Formula & Space group & Case & Method & Remark & Result & experimental value \\
\hline
Th$_2$SbN$_2$ & I4/mmm, #139 & (105) surface plane & r²SCAN+rVV10 & - & surface energy σ 1.19 J m-2 & - \\
PtCa & Pm-3m, #221 & (211) surface plane & PBE & - & vacuum work function 3.20 eV & - \\
L12 Pd$_3$La & - & hydrogen interstitial & r2SCAN & - & single-atom hydrogen binding energy in the host 0.15 eV; effective volume of one added hydrogen atom 3.7 Å³; change in the cell's net magnetic moment due to a single hydrogen interstitial 0.00 Bohr magnetons & - \\
SnGeO$_3$ & P2$_1$2$_1$2$_1$, #19 & - & HSE06+D3 & - & volume per atom 16.7 Å³/atom & - \\
Dy2S3 & Pnma & - & r2SCAN & - & volume per atom 21.4 Å³/atom & volume 21.40 Å³/atom (diffraction) \\
Ga$_4$SrO$_7$ & C2/c, #15 & - & r2SCAN & - & magnetization M 0.00 μB/atom & - \\
PaAu2Al & Fm-3m & - & r2SCAN & - & formation energy -0.44 eV per atom & - \\
Ni$_3$Gd & R-3m, #166 & - & r2SCAN & - & computed band-gap energy 0.00 eV & - \\
anduoite (ruthenium diarsenide) & - & (010) surface plane & r²SCAN+rVV10 & - & surface energy σ 1.71 J m-2 & - \\
Pt$_2$ThK & Pmmn, #59 & - & r2SCAN & - & volume per atom 27.0 Å³/atom & - \\
Cs3(HF2)2I & Amm2 & - & r²SCAN+rVV10 & - & volume per atom 23.4 Å³/atom & - \\
Au$_2$SrSi$_2$ & I4/mmm, #139 & (103) surface plane & PBE & - & vacuum work function 3.94 eV & - \\
TiC/HfO$_2$ (1.8 nm)/SiO$_2$ (0.7 nm) gate stack with 3 C in the oxygen plane and 3 Hf plus 1 Ta in the contact plane & - & - & our DFT code (PBE) & - & transistor threshold voltage V$_{TH}$ 0.350 V; log10(J$_G$) -4.13 A/cm²; channel sheet charge density 5.20 10¹²/cm²; metal gate EWF 4.55 eV; separation work 8.79 J m-2 & - \\
10 µm of 3C-Al3GaN4, doped to 2e15 cm⁻³ & - & - & PBE bands corrected to HSE06 with PBE electron-phonon scattering, in energy-diffusion and device equations & - & V$_{BD}$ 2740 V & - \\
AuCoO$_2$ & P6$_3$/mmc, #194 & - & r2SCAN & - & computed band-gap energy 0.61 eV & - \\
rhodium monoboride (RhB) & P-6m2, #187 & (11-21) surface plane & r²SCAN+rVV10 & - & surface energy σ 1.87 J m-2 & - \\
OsB2 & P63/mmc & - & r2SCAN & - & ρ 12.98 g/cm³; E$_{hull}$ (compound itself excluded from the hull) 13 meV/atom; cohesive energy 7.05 eV per atom; Fermi-level density of states 0.31 per eV per atom & OsB2 (orthorhombic, Pmmn): density 12.83 g/cm³ (theoretical density from lattice) \\
niobium diphosphide (NbP$_2$) & C2/m, #12 & - & r2SCAN & - & magnetization M 0.00 μB/atom & - \\
LAU-type SiO2 at 220 K and 6 bar & - & Kr alone & VASP (PBE-TS) & - & barrier to diffusion through the crystal 8.51 RT; base-10 logarithm of the Henry's law coefficient in mmol/g/bar 2.89 & - \\
Ag$_2$AcLu & Fm-3m, #225 & (110) surface plane & r2SCAN & - & surface energy σ 0.82 J m-2 & - \\
TiCoGa4Ge & P4/mmm & - & PBE & - & formation energy -0.24 eV per atom & - \\
PZT 50/50 (Pb$_2$ZrTiO$_6$) & I4mm, #107 & - & rev-vdW-DF2 & - & formation energy -2.55 eV per atom & - \\
iridium trifluoride (IrF$_3$) & R-3c, #167 & - & r²SCAN+rVV10 & - & ρ 8.78 g/cm³; E$_{hull}$ (compound itself excluded from the hull) -52 meV/atom; cohesive energy 4.11 eV per atom & - \\
TaAlMg$_2$O$_6$ & R3, #146 & - & r2SCAN & - & electronic dielectric constant 3.55; lowest Γ-point optical vibrational wavenumber 191 cm-1; max. Gamma-point phonon frequency (incl. LO/TO splitting) 807 cm-1 & - \\
PdLi$_2$ & P6/mmm, #191 & (10-10) surface plane & r2SCAN & - & vacuum work function 2.85 eV & - \\
CuY$_2$O$_2$Cl$_3$ & P3m1, #156 & (01-13) surface plane & r²SCAN+rVV10 & perhaps lowered by a distortion & surface energy σ 0.47 J m-2 & - \\
Zr$_2$LiTe$_3$ & P6$_3$/mmc, #194 & (10-10) surface plane & r²SCAN+rVV10 & - & vacuum work function 4.27 eV & - \\
NiTh & Pnma, #62 & - & r2SCAN & - & ρ 11.27 g/cm³; E$_{hull}$ (compound itself excluded from the hull) -8 meV/atom; cohesive energy 5.68 eV per atom; Fermi-level density of states 0.79 per eV per atom & - \\
BiPb$_2$F$_7$ & I4, #79 & - & r2SCAN & - & formation energy -2.60 eV per atom & - \\
PdZrSb & Pnma, #62 & - & r2SCAN & - & volume per atom 19.7 Å³/atom & volume 19.17 Å³/atom (diffraction) \\
GaInP$_2$ on +0%-strained GaIn$_3$As$_4$ (cation first) & - & - & our DFT code (PBE) & positive if it keeps its carrier in the second material & valence band offset (VBO) 0.0459 eV; offset between the conduction band minima 0.582 eV & - \\
LuYAl2O6 & R3 & - & r2SCAN & - & volume per atom 10.0 Å³/atom & - \\